When Ta2O5 (I4/mmm, tetragonal) is calculated with DFT-PBE, the mean electron effective mass is 0.41 m_e.
When Ru2P (Fm-3m, cubic) is calculated with DFT-PBE (remark: without LO-TO splitting), the highest zone-center phonon frequency is 352 cm-1.
When Ga3PSb2 (P3m1, trigonal) is calculated with PET-MAD-S 1.6 (machine-learned potential), the formation energy is -0.3 eV/atom.
When Co2NiSi6 (Cmmm, orthorhombic) is calculated with DFT (r2SCAN) (remark: doubtful: it includes the strain energy of another functional's geometry), the formation energy is -0.4 eV/atom.
When Ge3HfO8 (Immm, orthorhombic) (+1.5% [010] uniaxial strain, lateral dimensions fixed) is calculated with GLLB-SC, the mean electron effective mass is 0.31 m_e.
Measurements on Mg0.5Zn0.5O (alloy) find a band gap of 4.5 eV (film, metastable solid solution). When ordered Mg0.5Zn0.5O (P4/mmm, tetragonal) (ε_biax = +1.5% in the (001) plane, all other strains zero) is calculated with GW (G₀W₀@PBE), the computed band gap is 3.1 eV.
When HgAlGaSe4 (I-4) is calculated with PET-MAD-S 1.6 (machine-learned potential), the volume is 26 Å³/atom.
We ran PET-MAD-S 1.6 (machine-learned potential) on BiSbSe3 (C2/m, monoclinic) (remark: doubtful: it includes the strain energy of another functional's geometry) and found that its formation energy is -0.3 eV/atom.
We ran WC on CoNiSi (F-43m, cubic) and found that its net magnetic moment is 0.5 μB/atom.
When Mg3CO (Cmme) is calculated with MACE-MPA-0 (machine-learned potential) (remark: without LO-TO splitting), the highest zone-center phonon frequency is 570 cm-1.
When In2Ga6Se5S3 (P3m1) is calculated with SevenNet-0+D3(BJ) (machine-learned potential) (remark: without LO-TO splitting), the highest zone-center phonon frequency is 301 cm-1.
We ran RPBE on CdTiO2Se (P4/mmm, tetragonal) and found that its density of states within about 0.2 eV of the Fermi level is 0.162 states/eV per atom, its shear modulus (Hill average) is 53.68 GPa, its Young's modulus (Hill average) is 136.2 GPa, its elastic constant C11 is 312.3 GPa, its elastic constant C12 is 108.6 GPa and its elastic constant C13 is 25.20 GPa.
We ran DFT-PBE on a 2D form of TaPtS4 (+4.5% in-plane biaxial strain) and found that its lowest optical phonon at the zone centre (negative if imaginary) is -66.07 cm⁻¹.
When a 2D form of HfSTe is calculated with DFT-PBEsol (remark: without LO-TO splitting), the highest zone-center phonon frequency is 294 cm-1.
We ran PBEsol+SOC on ordered In0.5Al0.5 (Pm-3m, cubic) (remark: doubtful) and found that its mean Fermi velocity is 14.26 10⁵ m/s.
We ran PET-OMat-S (machine-learned potential) on ordered GeS0.75Se0.25 (Cmmm, orthorhombic) and found that its formation energy is -0.2 eV/atom.
When BaSrTi2O6 (I4mm, tetragonal) (-1% [100] uniaxial strain) is calculated with DFT-PBEsol, the energy relative to the unstrained cell is 1.153 meV/atom and the uniaxial stress, positive in tension is -2.832 GPa.
We ran PET-OMAD-S (machine-learned potential) on InGa2AlSb4 (R3m) (-1% biaxial strain in the (11-20) plane) and found that its volume is 30 Å³/atom.
Experimentally, unstrained CaCO3 (Ama2) has a volume of 12.22 Å³/atom (diffraction). We ran PET-OMat-S (machine-learned potential) on vaterite CaCO3 (Ama2 model) (-1% biaxial strain parallel to (001)) and found that its volume is 13 Å³/atom.
When InAlSe3 (P63/mmc, hexagonal) is calculated with PBE+D3(BJ) (remark: doubtful), the density of states within about 0.2 eV of the Fermi level is 0.017 states/eV per atom.
We ran EAM (force field) on NiAgCu2 (R3m, rhombohedral) (+2% [0001] uniaxial strain) and found that its volume is 13 Å³/atom.
When InAlPAs (Pmm2) is calculated with DFT-PBE, the formation energy is -0.4 eV/atom.
When TiIrPb (P-62m, hexagonal) (under an applied pressure of 2 GPa) is calculated with DFT (LDA), the density of states within about 0.2 eV of the Fermi level is 0.908 states/eV per atom.
We ran DFT-PBEsol on InGaNSb (P3m1) (+0.5% biaxial strain in the (0001) plane) and found that its strain normal to the (0001) plane is -0.360 %.
When Ti3Co3Si2Ge (P-6, hexagonal) (+2% biaxial strain parallel to (0001)) is calculated with DFT-PBE, the strain normal to the (0001) plane is -2.364 %.
We ran DFT-PBE on WCrSe4 (P-6m2, hexagonal) and found that its mean electron effective mass is 1.42 m_e.
We ran DFT (r2SCAN) on CeYCo6B4 (P6/mmm) and found that its volume is 11 Å³/atom.
When Na6AsPS4Se4 (P1, triclinic) is calculated with DFT-PBEsol, the mean electron effective mass is 0.50 m_e.
When Sc3Fe2CoSn3 (P-62m, hexagonal) is calculated with DFT-PBE, the volume is 18 Å³/atom.
We ran DFT-PBEsol on AgNiO2 (P-4m2) and found that its density is 7.135 g/cm³, its mean distance to the nearest neighbour is 1.961 Å, its lattice constant a is 2.898 Å, its lattice constant c is 11.01 Å and its mean distance from the Ag site to its 4 nearest neighbours is 2.129 Å.
When rock salt InN (Fm-3m, cubic) (+1.5% [001] uniaxial strain) is calculated with GFN1-xTB (tight binding), the energy relative to the unstrained cell is 2.878 meV/atom and the uniaxial stress, positive in tension is 3.953 GPa.
We ran DFT (r2SCAN) on Fe3Nb4O12F2 (R-3m, rhombohedral) and found that its largest spin moment on one atom is 3.710 μB.